Simulation summary

[PBE+D3(BJ)] laitakarite (Bi4Se3), biaxially strained by +1.6% in the (0001) plane, cell otherwise fixed: mean distance to the closest neighbouring atom = 2.979 Å, shortest Bi–neighbor distance in the first coordination shell = 2.918 Å, longest Bi bond length in the first coordination shell = 3.483 Å
[PBE+U] LiFeMnO4 in Imma: net spin moment = 0.29 μ_B/atom
[PBE+D3(BJ)] In2GaP3 in P3m1: calculated electronic band gap = 0.50 eV
[PBE] ZrMnSn in P-62m: volume per atom = 19.8 A^3/atom
[AM05] Mn2GaSi in Pmn21, spins alternating (100) planes: density of electronic states g(E) within roughly 0.2 eV on either side of the Fermi level = 0.845 states/eV per atom, largest local magnetic moment (spin contribution) = 1.757 μB
[PBEsol] Ca3O2Se in P-3m1: bulk modulus K = 84 GPa
[SevenNet-0+D3(BJ) (machine-learned potential)] Cd2MnZnTe4 in Cm, uniaxial strain ∥ [100]: +1%: energy difference ΔE with respect to the unstrained lattice = 0.340 meV atom⁻¹, tension-positive uniaxial stress = 0.351 GPa
[PBE] Ni3Sn-type La3Al in P63/mmc: calculated electronic band gap = 0.00 eV [experiment: band gap = 0 eV (a metal, no gap)]
[PBEsol] MgSnAs2 in R3m, uniaxial strain ∥ [11-20]: +0.75%: volume per atom = 27.6 A^3/atom
[PBEsol] wurtzite CdS in P63mc, -1.6% uniaxial strain along [11-20]: lattice parameter a = 4.137 Å, unit-cell edge length c = 6.747 Å, calculated density = 4.856 g/cc, mean distance to the closest neighbouring atom = 2.520 Å, shortest S–neighbor distance in the first coordination shell = 2.520 Å, longest S bond length in the first coordination shell = 2.527 Å [experiment: unstrained CdS (P63mc): density = 4.84 g/cm³ (300 K); unstrained CdS (wurtzite, P63mc): a = 4.135, c = 6.749 Å (from (10-10) surface unit mesh, LEED intensity analysis)]
[PET-OMAD-S (machine-learned potential)] A7 antimony, uniaxial strain ∥ [11-20]: +2% (remark: without LO-TO splitting): highest Γ-point phonon frequency = 133 cm^-1 [experiment: unstrained Sb (R-3m): highest zone-centre phonon = 150.8 cm⁻¹ (single crystal, 290 K, femtosecond pump-probe reflectivity)]
[MACE-MPA-0 (machine-learned potential)] Sr2HfPbO6 in Amm2 (remark: without LO-TO splitting): highest Γ-point phonon frequency = 699 cm^-1
[r2SCAN] Ga2GeSiO7 in Cm: calculated min. direct gap = 3.849 eV
[LDA] magnesium stannide in P6_3/mmc, with the lattice vectors of Ti2Sn (remark: doubtful): density of electronic states g(E) within roughly 0.2 eV on either side of the Fermi level = 0.243 states/eV per atom
[r2SCAN] NaReO4 in I41/a: C13 = 23.98 GPa, C33 = 56.59 GPa, C44 = 15.64 GPa, Poisson's ratio from the Hill-averaged bulk and shear moduli = 0.288, longitudinal wave speed cL in a polycrystal = 3.130 km/s, polycrystalline transverse sound velocity = 1.709 km/s
[r2SCAN] Zr8Mo4CN3 in P-3m1, external pressure of 8 GPa: density of electronic states g(E) within roughly 0.4 eV on either side of the Fermi level = 0.863 states/eV per atom
[PBEsol] SnO2 in P6222: lattice parameter a = 5.978 Å, unit-cell edge length c = 6.577 Å, calculated density = 3.688 g/cc, mean distance to the closest neighbouring atom = 1.933 Å, shortest distance between tin and a neighbouring atom = 1.933 Å [experiment: SnO2 (cassiterite, P42/mnm): density = 6.992 g/cm³ (X-ray density)]
[r²SCAN+rVV10] HfPtSe2Te2 in P2/m: density of electronic states g(E) within roughly 0.2 eV on either side of the Fermi level = 0.151 states/eV per atom
[PBE] ordered Mg0.5Cd0.25Zn0.25Se in Pm: volume per atom = 26.8 A^3/atom
[mBJ] ordered Sn0.5Ge1.5SiN4 in Pm, uniaxial strain ∥ [100]: +1.6%: average electron effective mass = 0.36 m_0
[r2SCAN] Sn2SiGe3 in P3m1, -0.75% biaxial strain in the (0001) plane: strain component in the direction normal to (0001) = 0.239 %
[PBEsol] galena (lead sulfide) in Fm-3m: bulk modulus K = 60 GPa [experiment: bulk modulus = 52 GPa]
[PBE] Zr2Zn in I4/mmm (remark: doubtful): volume per atom = 20.5 A^3/atom
[PBE] PbCdSSe in Pmm2: volume per atom = 27.4 A^3/atom